Computed values

Mo2O5 in I-4; r2SCAN+U; atomic volume 14 Å³/atom
CeGa2H2 in P-3m1; r²SCAN; atomic volume 14 Å³/atom
Cu2Ga2Te3S in C2; r²SCAN; volumetric mass density 5.68 g/cm³; ΔE vs. competing phases 31 meV/atom; E_coh 3.31 eV/atom
Fe3Ge in Pm-3m; r²SCAN; volumetric mass density 8.11 g/cm³; ΔE vs. competing phases -17 meV/atom; E_coh 4.54 eV/atom; density of states at the Fermi energy 0.35 per eV per atom
AgBiS2 in R-3m; r²SCAN (remark: the crystal is unstable); ΔE_rxn for S(s) loss 0.28 eV per S atom
MgZn3S4 in P-43m; the Wannier-Mott model (on r2SCAN's masses and permittivity) (remark: by the Wannier-Mott model); binding energy E_b of the lowest singlet exciton (G₀W₀ bands) 0.0803 eV
BaRh2Ge2 in P2_1/c; r²SCAN; volumetric mass density 7.44 g/cm³; ΔE vs. competing phases 16 meV/atom; E_coh 4.94 eV/atom; density of states at the Fermi energy 0.35 per eV per atom
CuSbAs2 in I-42d; r2SCAN+rVV10; magnetic moment per atom 0.0 μ_B/atom
Ruddlesden–Popper Sr3V2O7; HSE06; magnetic moment per atom 0.0 μ_B/atom
BaCd2(PO4)2 in R-3; r²SCAN; atomic volume 13 Å³/atom
high-temperature clinoenstatite (MgSiO3); the RPA on the volume (on r2SCAN's orbitals); RPA equilibrium volume 10.79 Å³/atom; vs observed: MgSiO3 (Pbca): volume 10.41 Å³/atom (diffraction)
double perovskite Ba2MgMoO6; r²SCAN; atomic volume 13 Å³/atom
Zn2SeS in P-4m2; r²SCAN; volumetric mass density 4.75 g/cm³; ΔE vs. competing phases 10 meV/atom
Hf3ZrN4 in Pm-3m; r²SCAN; magnetic moment per atom 0.0 μ_B/atom
CaLaMgTaO6(001) surface in Pc; r²SCAN; γ_surf 1.4 J/m2
Co2GeP(111) surface in P2_1/c, without spin polarization; r²SCAN; γ_surf 1.9 J/m2
Bi7Ta3O18 in P1, (02-1) surface; r²SCAN; γ_surf 0.8 J/m2
orthorhombic PtGe; r²SCAN; volumetric mass density 13.54 g/cm³; ΔE vs. competing phases -32 meV/atom; E_coh 5.25 eV/atom; density of states at the Fermi energy 0.24 per eV per atom
SiPN3 in Pmn2_1; the RPA on the volume (on r2SCAN's orbitals); RPA equilibrium volume 11.10 Å³/atom
ThHg2Sn(331) surface in Fm-3m; r²SCAN; WF 3.9 eV
Ti2VO4 in Fdd2; HSE06; atomic volume 11 Å³/atom
RbInTe2 in I4/mcm; r²SCAN; bulk modulus K 18 GPa
KScTe2 in R-3m; the RPA on a second structure type (on r2SCAN's orbitals); relative RPA total energy of the chalcopyrite-type structure 224 meV/atom; absolute energy difference with respect to the chalcopyrite polymorph in the random-phase approximation 224 meV/atom
Hg3BeTe4 in I-42m; r2SCAN+rVV10; magnetic moment per atom 0.0 μ_B/atom
Hf2Ti2C3(201) surface in C2/m; r²SCAN; γ_surf 2.3 J/m2
IrAu8 in I4/mmm, (411) surface; r²SCAN; WF 5.2 eV
Hf3PbC2 in P6_3/mmc; r²SCAN; bulk modulus K 160 GPa
Mn10Ge3Si3 in P-62m; PBEsol+DMFT at 600 K with a fixed double counting; magnetic-ion contribution to the states at the poorer edge of the DMFT gap (0 if there is no gap or a wide band sets it) 0.00 %
Ca5SeS4 in I4/mmm; HSE06; theoretical minimum vertical gap between the valence and conduction bands 3.31 eV
Cs2ZrO3 in Cmcm; HSE06; atomic volume 22 Å³/atom
KAgSe in P4/nmm; r2SCAN+rVV10; bulk modulus K 34 GPa
Sc4SeS3 in Cmmm; r²SCAN; volumetric mass density 4.00 g/cm³; ΔE vs. competing phases 32 meV/atom; density of states at the Fermi energy 0.46 per eV per atom